{"compound": "Pb7Se5Te2", "space_group": "R3m", "method": "PET-OMAD-S (machine-learned potential)", "mean atomic volume [Å³ per atom]": 38.4}
{"compound": "AlBN2", "space_group": "R3m", "system": "using the GaBN2 cell parameters", "method": "DFT (PBEsol)", "remark": "without LO-TO splitting", "highest phonon wavenumber at q = 0 (without LO–TO splitting) [cm-1]": 972}
{"compound": "PdGaF6", "space_group": "P-1", "method": "DFT (r2SCAN)", "density of states N(E) averaged over approximately EF ± 0.2 eV [states/eV per atom]": 0.606}
{"compound": "Ag8Ni", "space_group": "I4/mmm", "method": "DFT (PBEsol)", "formation energy from the elements [eV per atom]": 0.08}
{"compound": "ordered AgAlS0.5Te1.5", "space_group": "Pc", "system": "P1 site ordering, fraction of unlike pairs = 42%", "method": "DFT (LDA)", "remark": "doubtful: it includes the strain energy of another functional's geometry", "formation energy from the elements [eV per atom]": -0.36}
{"compound": "ordered NbW0.5Mo0.5", "space_group": "Fm-3m", "method": "SevenNet-l3i5 (machine-learned potential)", "lowest ω_opt(Γ) (< 0 if imaginary) [cm-1]": 122.1}
{"compound": "kesterite-type Cu2ZnSnS4", "system": "under uniaxial strain of -1.2% in the [110] direction", "observed": "unstrained Cu2ZnSnS4 (I-4): volume = 20.02 Å³/atom (293 K, diffraction)", "method": "DFT (PBEsol)", "mean atomic volume [Å³ per atom]": 19.4}
{"compound": "orthorhombic BeSiN2", "system": "(001)-plane biaxial strain: -1.5%", "observed": "unstrained BeSiN2 (Pna21): volume = 8.36 Å³/atom (diffraction)", "method": "DFT (PBEsol)", "mean atomic volume [Å³ per atom]": 8.1}
{"compound": "Sm3InO", "space_group": "Pm-3m", "method": "BEEF-vdW", "formation energy from the elements [eV per atom]": -1.39}
{"compound": "PbZnSeTe", "space_group": "P3m1", "method": "revTPSS", "mean atomic volume [Å³ per atom]": 32.0}
{"compound": "Rb2GeClBr5", "space_group": "I4mm", "method": "hybrid DFT (HSE06)", "mean atomic volume [Å³ per atom]": 33.2}
{"compound": "CoPtAl2", "space_group": "P1", "method": "BEEF-vdW", "remark": "doubtful: it includes the strain energy of another functional's geometry", "ΔE relative to the P21 configuration [meV/atom]": -1.114}